Calculated properties

- Bi6TeSe5 (P3m1): GFN1-xTB (tight binding) G_Hill 19.12 GPa, Young's modulus (Voigt–Reuss–Hill average) 51.80 GPa, elastic modulus C11 91.38 GPa, elastic modulus C12 46.76 GPa, elastic modulus C13 49.13 GPa, elastic modulus C33 67.72 GPa
- CsCl-type CoFe: EAM (force field) G_Hill 68.39 GPa, Young's modulus (Voigt–Reuss–Hill average) 183.0 GPa, elastic modulus C11 221.9 GPa, elastic modulus C12 171.0 GPa, elastic modulus C44 129.1 GPa, Voigt-Reuss-Hill Poisson ratio ν_VRH 0.338
- gallium antimonide (GaSb): PBEsol G_Hill 30.37 GPa, Young's modulus (Voigt–Reuss–Hill average) 75.93 GPa, elastic modulus C11 79.69 GPa, elastic modulus C12 36.08 GPa, elastic modulus C44 37.92 GPa, Voigt-Reuss-Hill Poisson ratio ν_VRH 0.250; vs experimental value: shear modulus 34.2 GPa (isotropic average of measured elastic constants), Young's modulus 76 GPa (cubic, 298 K), C11 88.42 GPa (zincblende, 298 K), C12 40.33 GPa (single crystal, 293 K, ultrasonic), C44 43.2 GPa (zinc blende, 300 K), Poisson's ratio 0.248 (isotropic average of measured elastic constants)
- vanadium tantalum carbide VTaC2 (I4_1/amd): PET-OMat-S (machine-learned potential) G_Hill 180.3 GPa, Young's modulus (Voigt–Reuss–Hill average) 449.2 GPa, elastic modulus C11 596.5 GPa, elastic modulus C12 152.6 GPa, elastic modulus C13 138.7 GPa, elastic modulus C33 596.5 GPa
- barium strontium niobium oxide BaSrNb2O6 (P4/mmm): SevenNet-l3i5 (machine-learned potential) G_Hill 72.93 GPa, Young's modulus (Voigt–Reuss–Hill average) 191.3 GPa, elastic modulus C11 262.0 GPa, elastic modulus C12 150.5 GPa, elastic modulus C13 93.85 GPa, elastic modulus C33 319.6 GPa
- ordered Sc0.5In0.5N (P4/mmm): LDA G_Hill 126.7 GPa, Young's modulus (Voigt–Reuss–Hill average) 315.9 GPa, elastic modulus C11 403.2 GPa, elastic modulus C12 93.42 GPa, elastic modulus C13 135.7 GPa
- intermetallic K4PtPd (R-3m): PBEsol G_Hill 6.91 GPa, Young's modulus (Voigt–Reuss–Hill average) 17.88 GPa, elastic modulus C11 23.27 GPa, elastic modulus C12 9.41 GPa, elastic modulus C13 10.69 GPa
- palladium (Pd): EAM (force field) G_Hill 49.35 GPa, Young's modulus (Voigt–Reuss–Hill average) 136.5 GPa, elastic modulus C11 232.7 GPa, elastic modulus C12 175.7 GPa, elastic modulus C44 71.25 GPa, Voigt-Reuss-Hill Poisson ratio ν_VRH 0.383; vs experimental value: shear modulus 48.3 GPa, Young's modulus 123 GPa (polycrystal, 293 K), C11 224 GPa (fcc), C12 176.04 GPa (fcc, single crystal, 300 K, adiabatic), C44 71.37 GPa (single crystal, 293 K, ultrasonic), Poisson's ratio 0.39 (fcc, 298 K, annealed)
- intermetallic NiPtCu (P3m1): PET-OMat-S (machine-learned potential) G_Hill 79.44 GPa, Young's modulus (Voigt–Reuss–Hill average) 209.4 GPa, elastic modulus C11 338.5 GPa, elastic modulus C12 138.4 GPa, elastic modulus C13 117.0 GPa, elastic modulus C33 309.7 GPa
- zirconium germanate (ZrGeO4) (I-4m2): PBE G_Hill 50.99 GPa, Young's modulus (Voigt–Reuss–Hill average) 138.2 GPa, elastic modulus C11 272.4 GPa, elastic modulus C12 87.54 GPa, elastic modulus C13 121.4 GPa
- intermetallic MnPt2Ni9 (Cmmm): PET-OMat-S (machine-learned potential) G_Hill 84.82 GPa, Young's modulus (Voigt–Reuss–Hill average) 221.3 GPa
- intermetallic Ti2PdPt (Pmm2): EAM (force field) G_Hill 35.44 GPa, Young's modulus (Voigt–Reuss–Hill average) 98.67 GPa, Voigt-Reuss-Hill Poisson ratio ν_VRH 0.392, longitudinal acoustic velocity (polycrystalline average) 4.453 km/s, transverse sound velocity v_t of the polycrystalline aggregate 1.876 km/s, Debye temperature from elastic constants 248.7 K
- magnesium metagermanate (MgGeO3) (Cm): PBE G_Hill 53.19 GPa, Young's modulus (Voigt–Reuss–Hill average) 137.0 GPa, Voigt-Reuss-Hill Poisson ratio ν_VRH 0.288, longitudinal acoustic velocity (polycrystalline average) 6.452 km/s, transverse sound velocity v_t of the polycrystalline aggregate 3.523 km/s, Debye temperature from elastic constants 522.3 K; vs experimental value: MgGeO3 (ilmenite structure, R-3): longitudinal speed of sound 7.97 km/s (polycrystal), transverse speed of sound 4.21 km/s (polycrystal)
- Au3Pd3Sn2 (Pm): PET-OMat-S (machine-learned potential) G_Hill 16.37 GPa, Young's modulus (Voigt–Reuss–Hill average) 46.95 GPa
- rock-salt RbF (Fm-3m): r2SCAN G_Hill 14.35 GPa, Young's modulus (Voigt–Reuss–Hill average) 37.30 GPa, elastic modulus C11 66.47 GPa, elastic modulus C12 13.20 GPa, elastic modulus C44 9.24 GPa; vs experimental value: shear modulus 12.7 GPa (single crystal, Voigt-Reuss-Hill average of single-crystal constants), Young's modulus 33.35 GPa (NaCl structure, polycrystal, 298 K, Voigt-Reuss-Hill average of single-crystal constants, from single-crystal elastic constants), C11 57 GPa (rock salt, single crystal), C12 14 GPa (295 K), C44 9.25 GPa (300 K)
- SnSi5C6 (P3m1): PET-OMat-S (machine-learned potential) G_Hill 151.4 GPa, Young's modulus (Voigt–Reuss–Hill average) 355.9 GPa, elastic modulus C11 394.1 GPa, elastic modulus C12 85.51 GPa, elastic modulus C13 54.32 GPa, elastic modulus C33 471.0 GPa